Simulation summary

Ga3B5N6Sb2 [Pm] by r2SCAN+rVV10 (remark: doubtful: the cells may differ in a second way, such as a distortion that only some of them made, so their differences needn't come from the stated change) => length of lattice vector b 6.183 angstrom
C10H24P2O4 [C2/m, No. 12] by r2SCAN+D3(BJ) => length of lattice vector b 8.569 angstrom, ρ 1.210 g/cc, mean nearest-neighbour distance 1.204 angstrom, interaxial angle β in the conventional cell 118.6 degrees, shortest H–X distance (X in the first shell) 1.090 angstrom, maximum distance from H to its first-shell neighbors 1.432 angstrom
CsPbInBr5Cl [P1, No. 1] by GGA-PBEsol (remark: doubtful) => length of lattice vector b 7.372 angstrom, c-axis length 7.697 angstrom, shortest In–X distance (X in the first shell) 2.539 angstrom, maximum distance from In to its first-shell neighbors 2.690 angstrom
H2VO3 [C2/c, No. 15], NSP calculation by r2SCAN+D3(BJ) (remark: doubtful) => length of lattice vector b 3.724 angstrom, mean nearest-neighbour distance 1.231 angstrom
C32H16O6 [P21/c, No. 14] by r2SCAN+D3(BJ) (remark: doubtful: two programs disagree under rVV10) => length of lattice vector b 7.140 angstrom
Mn4GaSn [Cmmm] by r²SCAN (remark: doubtful) => length of lattice vector b 10.06 angstrom
InGaSTe [Ima2, No. 46], at a pressure of 4.5 GPa by HSE (remark: doubtful: two programs disagree under PBEsol) => length of lattice vector b 7.569 angstrom, c-axis length 7.678 angstrom
C18H10Cl2O2S2 [P-1, No. 2] by r2SCAN+D3(BJ) => length of lattice vector b 8.759 angstrom, c-axis length 11.20 angstrom, ρ 1.750 g/cc, mean nearest-neighbour distance 1.266 angstrom, shortest O–X distance (X in the first shell) 1.225 angstrom, maximum distance from O to its first-shell neighbors 1.225 angstrom [experiment: a = 3.861, b = 8.825, c = 11.232 Å (single crystal, 130 K, single-crystal X-ray diffraction, on the paper's own axes)]
UCd2O5 [C2/c], +1% biaxial strain in the (001) plane by r²SCAN (remark: doubtful: two programs disagree under PBEsol) => length of lattice vector b 5.422 angstrom, maximum distance from Cd to its first-shell neighbors 2.483 angstrom
C18H14N2O2S2 [P21/c, No. 14] by r2SCAN+D3(BJ) => length of lattice vector b 10.38 angstrom, c-axis length 18.47 angstrom, ρ 1.591 g/cc, mean nearest-neighbour distance 1.201 angstrom, interaxial angle β in the conventional cell 91.98 degrees [experiment: a = 3.983, b = 10.6, c = 18.559 Å (single crystal, 296.2 K, single-crystal X-ray diffraction, on the paper's own axes)]
CO2 [Pnma, No. 62], at a pressure of 4 GPa by HSE06+D3 => length of lattice vector b 4.828 angstrom, c-axis length 3.455 angstrom, ρ 2.052 g/cc, mean nearest-neighbour distance 1.160 angstrom, shortest O–X distance (X in the first shell) 1.160 angstrom, maximum distance from O to its first-shell neighbors 1.160 angstrom [experiment: CO2 (dry ice, Pa-3) at ambient pressure: density 1560 kg/m³]
Sr2Ni6Sn [C2/m, No. 12] by r²SCAN => length of lattice vector b 5.557 angstrom, ρ 7.110 g/cc, mean nearest-neighbour distance 2.521 angstrom, interaxial angle β in the conventional cell 104.7 degrees